When Sc4Ba3O9(01-12) (space group R-3m, rhombohedral) (half a layer of BaO termination above O, from the bulk band edges) is calculated with hybrid DFT (HSE06), the IP is 5.01 eV.
We ran DFT (r2SCAN) on the (110) surface of Cu2O (space group Cmcm) (ending in Cu over O, from the bulk band edges) and found that its IP is 5.68 eV. As measured, Cu2O (Pn-3m) has an ionisation energy of 5.15 eV (photoemission threshold).
We ran DFT (r2SCAN) on TiZr3O8(0 0 1) (space group I-42m, tetragonal) (2 O termination above ZrTi, from the bulk band edges) and found that its IP is 7.94 eV.
When B2O3-I(10-10) (B termination above O (out of BO2) and O, from the bulk band edges) is calculated with hybrid DFT (HSE06), the IP is 9.67 eV.
When NbLuO4(0 1 0) (space group P2/c, monoclinic) (2 O termination above Lu, from the bulk band edges) is calculated with DFT (r2SCAN), the IP is 7.82 eV.
We ran hybrid DFT (HSE06) on RuBiO4(1 1 -1) (space group C2/c, monoclinic) (O termination above half a layer of Bi and O, from the bulk band edges) and found that its IP is 5.68 eV.
We ran r²SCAN+rVV10 on SrTeO3·H2O(0 1 0) (space group P21/c, monoclinic) (O termination above Te, from the bulk band edges) and found that its IP is 6.65 eV.
We ran hybrid DFT (HSE06) on the (10-12) surface of SrCd2Sb2 (space group P-3m1) (ending in Sb over Cd, from the bulk band edges) and found that its IP is 4.41 eV.
We ran hybrid DFT (HSE06) on FeBaF4(1 1 0) (space group Cmc21, orthorhombic) (F termination above Ba, from the bulk band edges) and found that its IP is 3.96 eV.
We ran DFT (r2SCAN) on CuGdO2(01-12) (space group R-3m, rhombohedral) (O termination above GdCu, from the bulk band edges) and found that its IP is 4.70 eV.
When Ir2Ba5O10(0 1 0) (space group C2221, orthorhombic) (Ba (out of Ba3Ir2) termination above O, 4 O, Ba2Ir2 (out of Ba3Ir2) and 2 O, from the bulk band edges) is calculated with hybrid DFT (HSE06), the IP is 3.91 eV.
When In3Ru(0 0 1) (space group P42/mnm, tetragonal) (half a layer of In termination above RuIn, from the bulk band edges) is calculated with hybrid DFT (HSE06), the IP is 4.45 eV.
We ran r²SCAN+rVV10 on PBr7(0 1 1) (space group Pnma, orthorhombic) (Br termination above 2 Br, from the bulk band edges) and found that its IP is 6.88 eV.
We ran r²SCAN+rVV10 on CdMgSe2(1 0 0) (space group P-4m2, tetragonal) (CdSe termination above MgSe, from the bulk band edges) and found that its IP is 6.43 eV.
When half-Heusler PdScSb(1 1 0) (space group F-43m, cubic) (PdScSb termination above PdScSb, from the bulk band edges) is calculated with DFT (r2SCAN), the IP is 3.95 eV.
When MnSrF6(0001) (space group R-3, rhombohedral) (half a layer of Sr termination above 3 F, from the bulk band edges) is calculated with r²SCAN+U, the IP is 8.96 eV.
We ran hybrid DFT (HSE06) on Mg4Se3S(1 1 0) (space group Pmn21, orthorhombic) (MgSe termination above MgSe and MgSe, from the bulk band edges) and found that its IP is 6.91 eV.
When BPS4(0 1 0) (space group I222, orthorhombic) (2 S termination above BP, from the bulk band edges) is calculated with hybrid DFT (HSE06), the IP is 6.58 eV.
We ran hybrid DFT (HSE06) on SnZn2GeAs4(0 0 1) (space group I-4, tetragonal) (half a layer of As termination above ZnGe, from the bulk band edges) and found that its IP is 5.36 eV.
When CrRbO3Cl(0 0 1) (space group P21/c, monoclinic) (O termination above RbCrCl, from the bulk band edges) is calculated with DFT (r2SCAN), the IP is 7.68 eV.
We ran DFT (r2SCAN) on a (1 1 0)-oriented surface of petedunnite (ZnCaSi2O6) (space group C2/c, monoclinic) (O (out of SiO2) termination above SiO (out of SiO2) and O, from the bulk band edges) and found that its IP is 8.17 eV.
When ScYO3(1 0 0) (space group Pnma, orthorhombic) (2 O termination above YO, from the bulk band edges) is calculated with hybrid DFT (HSE06), the IP is 7.07 eV.
When hexagonal MoSi2(10-10) (half a layer of Si termination above Si, from the bulk band edges) is calculated with hybrid DFT (HSE06), the IP is 4.36 eV.
When MnNiF6(01-12) (space group R-3, rhombohedral) (F termination above 2 F, from the bulk band edges) is calculated with r²SCAN+U, the IP is 9.59 eV.
We ran hybrid DFT (HSE06) on BeHg2Te3(1 1 0) (space group Cmc21, orthorhombic) (HgBeTe termination above Te, from the bulk band edges) and found that its IP is 5.33 eV.
When PrHF10B2(0 0 1) (space group P21/m, monoclinic) (half a layer of F termination above F, from the bulk band edges) is calculated with hybrid DFT (HSE06) (remark: 4f levels left out), the IP is 12.48 eV.
When BiLaBa2O6(1 1 -1) (space group C2/m, monoclinic) (O termination above LaBiO2, from the bulk band edges) is calculated with DFT (r2SCAN), the IP is 5.20 eV.
We ran r²SCAN+U on Ga2CoF9(1 0 0) (space group C2/m, monoclinic) (half a layer of F termination above Ga, from the bulk band edges) and found that its IP is 10.49 eV.
When RhPdAgO4(0 0 1) (space group Imma, orthorhombic) (2 O termination above 2 Rh, from the bulk band edges) is calculated with hybrid DFT (HSE06), the IP is 6.04 eV.
When the (110) surface of AgAlTeS (space group Cc) (ending in Ag over Te, from the bulk band edges) is calculated with r²SCAN+rVV10, the IP is 5.44 eV.
When ZnBaAsF(1 0 1) (space group P4/nmm, tetragonal) (Ba termination above ZnF, from the bulk band edges) is calculated with DFT (r2SCAN), the IP is 2.44 eV.
We ran r²SCAN+rVV10 on Sb2Se3(1 0 0) (space group C2/m, monoclinic) (Se termination above Sb, from the bulk band edges) and found that its IP is 5.17 eV. Experimentally, Sb2Se3 (orthorhombic, Pbnm setting, Pnma) has an ionisation energy of 5.13 eV ((100) face, XPS valence band edge and secondary electron cut-off).